Computed values

alpha-AlNaO₂, -1.2% biaxial strain in the (0001) plane; PBE; a-axis lattice constant: 2.865 Å; c lattice constant: 16.14 Å; mass density: 3.559 g/cm³; average distance from each atom to its closest neighbor: 2.045 Å; minimum first-shell distance around O: 1.942 Å; longest O bond length in the first coordination shell: 1.942 Å [experiment: AlNaO2 (α-NaFeO2 type, R-3m): density 3.61 g/cm³ (high-pressure form, synthesised at 110 kbar and 900 C); unstrained AlNaO2 (α-NaFeO2 type, R-3m): a = 2.868, c = 15.88 Å]
B6N5P (Cm); AM05 (remark: doubtful: it includes the strain energy of another functional's geometry); formation energy from the elements: -1.00 eV/atom
trigonal ordered MoS₁.₇₅Se₀.₂₅ (P3m1, trigonal), -1% biaxial strain in the (0001) plane; PBE+D3(BJ); electron band mass: 0.60 m0
TiPt3SSe7 (Pm); r2SCAN+D3(BJ) (remark: doubtful: the gap is so narrow that the bands may be crossed or inverted); calculated band gap: 0.04 eV
rhombohedral ordered ScIn₀.₅Ga₀.₅O₃ (R3, rhombohedral), +0.5% biaxial strain in the (0001) plane; r²SCAN; a-axis lattice constant: 5.329 Å; c lattice constant: 14.14 Å; mass density: 5.309 g/cm³; average distance from each atom to its closest neighbor: 2.033 Å; minimum first-shell distance around O: 1.971 Å; longest O bond length in the first coordination shell: 2.294 Å
YGaAl2O6 (R32), R3 order with 25% unlike pairs; PBE; atomic volume: 10.6 A^3/atom
wurtzite GaP (P6₃mc, hexagonal); PBE; atomic volume: 21.3 A^3/atom [experiment: GaP (F-43m): volume 20.24 Å³/atom (diffraction)]
monoclinic In₂GeSiO₇ (Cm, monoclinic), +0.75% biaxial strain in the (100) plane; MACE-MPA-0 (machine-learned potential); lowest optical phonon frequency at Γ (imaginary shown as negative): 97.00 1/cm
orthorhombic InAuClBr (Amm2, orthorhombic), on the lattice of AgInClBr; TPSS; calculated band gap: 0.00 eV
hexagonal CoZn intermetallic (P6/mmm, hexagonal), spins alternating (0001) planes; PBEsol (remark: doubtful: it includes the strain energy of another functional's geometry); energy difference ΔE relative to the calculation started from ferromagnetic (FM) order: 2.31 meV per Co atom
tetragonal Ti₂Rh₃Co₃ intermetallic (P-4m2, tetragonal), +0.5% biaxial strain in the (001) plane; PBE; electronic density of states near the Fermi level (within about 0.2 eV): 1.215 states/eV per atom; spin polarisation near the Fermi level: -22.97 %; maximum local spin moment: 0.791 Bohr magnetons; ΔE vs. the undeformed cell: 0.393 meV per atom; average in-plane stress (tensile positive): 1.254 GPa
tetragonal WSiO₄ (P-42₁m, tetragonal); HSE06@PBE; calculated band gap: 0.97 eV
monoclinic tin mercury zinc telluride SnHgZnTe₃ (Cm, monoclinic); PBEsol; atomic volume: 33.3 A^3/atom
rhombohedral scandium yttrium indium oxide Sc₂YInO₆ (R3, rhombohedral), +0.5% biaxial strain in the (0001) plane; PET-OMAD-S (machine-learned potential); atomic volume: 12.5 A^3/atom
In4P2AsSb (I-42m); GFN1-xTB (tight binding); atomic volume: 28.7 A^3/atom
antifluorite Ir₂P; AM05; C44: 53.44 GPa; Poisson's ratio (Hill): 0.348; speed of sound (longitudinal, polycrystalline): 5.236 km/s; polycrystalline transverse sound velocity: 2.525 km/s; elastic Debye temperature θD: 350.5 K
trigonal cadmium magnesium selenide Cd₂MgSe₃ (P3m1, trigonal), +3% uniaxial strain along [1-100]; PET-OMAD-S (machine-learned potential); ΔE vs. the undeformed cell: 3.110 meV per atom; uniaxial stress σ (positive in tension): 1.273 GPa
beta-AlCuO₂, +2% biaxial strain in the (010) plane; PBEsol; calculated band gap: 0.64 eV
monoclinic titanium tin platinum sulfide TiSnPt₂S₈ (C2/m, monoclinic), +2.4% biaxial strain in the (001) plane; PBE; atomic volume: 22.4 A^3/atom
orthorhombic RhCu intermetallic (Pmma, orthorhombic); r²SCAN; magnetization M: 0.47 μB/atom
trigonal Mg₂Cd₄S₃Se₃ (P3m1, trigonal); PBEsol; atomic volume: 25.6 A^3/atom
rhombohedral titanium vanadium nitride Ti₄VN₅ (R-3m, rhombohedral), +1.5% biaxial strain in the (11-20) plane; MACE-MPA-0 (machine-learned potential); atomic volume: 9.5 A^3/atom
wurtzite MgS (P63mc); PBE; static dielectric constant: 6.8 [experiment: MgS (rock salt, Fm-3m): static permittivity 11]
trigonal ordered In₀.₅Ga₀.₂₅Al₀.₂₅N (P3m1, trigonal); HSE06; calculated Eg^dir: 1.445 eV